Computed values

Nb2WGe6 (C222, No. 21) | GGA-PBEsol | average volume per atom: 16 Å^3/atom
Cs2SnHg2Te4 (C2/m, No. 12) | LDA | average volume per atom: 35 Å^3/atom
V4GaGeC2 (P-6m2, No. 187) | r²SCAN+D3(BJ) | average volume per atom: 12 Å^3/atom
Ga5AsNSb3 (Cm, No. 8) | GGA-PBEsol | average volume per atom: 23 Å^3/atom
CaMnNiP2 (I-4m2) | LDA | average volume per atom: 14 Å^3/atom
AgAu3In8 (P422, No. 89) | r²SCAN | average volume per atom: 22 Å^3/atom
half-Heusler MnIrSn | r²SCAN | average volume per atom: 19 Å^3/atom; vs measured: volume = 19.69 Å³/atom (diffraction)
MoCo2Al (Fm-3m, No. 225) | r²SCAN | average volume per atom: 13 Å^3/atom
HfGeO4 (I41/amd) | SevenNet-l3i5 (machine-learned potential) | average volume per atom: 12 Å^3/atom; vs measured: HfGeO4 (I41/a): volume = 10.34 Å³/atom (diffraction)
Pb4Se3 (C2/m) | GGA-PBEsol | average volume per atom: 29 Å^3/atom
ordered Hg0.5Zn0.5S0.75Se0.25 (Cm, No. 8) | TPSSh | average volume per atom: 24 Å^3/atom
Pb2MgGeSe2S2 (C2, No. 5) | HSE | average volume per atom: 24 Å^3/atom
SiTe2 (C2/c, No. 15) | r²SCAN+D3(BJ) | average volume per atom: 35 Å^3/atom
ordered Hf0.5Zr0.5IBrCl (C2, No. 5) | r²SCAN+D3(BJ) | average volume per atom: 33 Å^3/atom
LaCoNiGa5 (Imm2, No. 44) | PET-OMat-S (machine-learned potential) | average volume per atom: 17 Å^3/atom
Y3Ru2Zn (P4/mmm, No. 123) | GGA-PBEsol | average volume per atom: 20 Å^3/atom
Rh2NiAl4 (R-3m, No. 166) | GGA-PBEsol | average volume per atom: 14 Å^3/atom
MgSc2Se4 (P-42m, No. 111) | LAK | average volume per atom: 30 Å^3/atom
Ga4Al2PSb3As2 (P1, No. 1) | r²SCAN | average volume per atom: 25 Å^3/atom
Ca3PdZn8 (C2/m, No. 12) | r²SCAN+D3(BJ)-ATM | average volume per atom: 18 Å^3/atom
Ni2AlP (P21/c, No. 14) | r²SCAN+rVV10 | average volume per atom: 12 Å^3/atom
NiGa2Al (Cmcm, No. 63) | GGA-PBEsol | average volume per atom: 14 Å^3/atom
Na10AsPO8Te2 (P-4m2, No. 115) | GGA-PBEsol | average volume per atom: 19 Å^3/atom
Sr2Bi3 (Pnna) | r²SCAN | average volume per atom: 36 Å^3/atom; vs measured: volume = 35.03 Å³/atom (diffraction)